1. Te3SeO8 (C2): r²SCAN+D3(BJ)-ATM hole conductivity effective mass (directional harmonic mean) 2.430 m₀
2. Hf$_{2}$TaCN$_{2}$ (No. 107): HSE12s+SOC calculated VBM–CBM gap 0.00 eV
3. Hf-Ti-Nb-Zn compound HfTiNbZn (No. 99): WC formation energy -0.13 eV atom⁻¹
4. Co-Ga-Al-Sn compound Co$_{4}$GaAl$_{2}$Sn (No. 47): GGA-PBEsol formation energy referenced to the Pmmm phases of Co$_{4}$GaAl$_{3}$ and Co$_{4}$GaSn$_{3}$ 27.39 meV per atom, VRH Poisson's ratio 0.300, polycrystalline longitudinal sound velocity 6.056 km/s, S-wave velocity of the polycrystalline material 3.239 km/s, θ$_{D}$^el 467.2 K
5. LaBiGa$_{2}$O$_{6}$ (lanthanum bismuth gallium oxide) (No. 44): GGA-PBEsol θ$_{D}$^el 430.8 K
6. Rb2SeI4 (I4/mmm), on the lattice of K2SeI4: r²SCAN lowest ω$_{opt}$(Γ) (< 0 if imaginary) 23.60 cm⁻¹, ε$_{∞}$ (isotropic average) 4.159, direction-averaged n(0) 2.039
7. Ni-Cu-Al compound NiCuAl (No. 74), in the TiCuAl lattice: MACE-MPA-0 (machine-learned potential) lowest ω$_{opt}$(Γ) (< 0 if imaginary) -90.79 cm⁻¹
8. InAl4AsSb4 (R3m), +1.5% uniaxial strain along [11-20]: SOGGA lowest ω$_{opt}$(Γ) (< 0 if imaginary) 29.12 cm⁻¹
9. Hf-Rh-Pt compound HfRh$_{2}$Pt (No. 123): MACE-MPA-0 (machine-learned potential) incompressibility 223 GPa
10. Ti-Pd-Sn compound TiPd$_{2}$Sn (No. 123): r²SCAN+D3(BJ)-ATM calculated VBM–CBM gap 0.00 eV
11. MgYPdSi2 (F222): vdW-DF3-opt2 average DOS within approximately ±0.4 eV of the Fermi level 0.242 states/eV per atom
12. CdZn4Se5 (R3m): HSE calculated direct gap E$_{g}$,dir 1.891 eV; vs measured: Cd0.2Zn0.8Se (alloy, zincblende, F-43m): band gap 2.37 eV (film, 300 K, spectroscopic ellipsometry)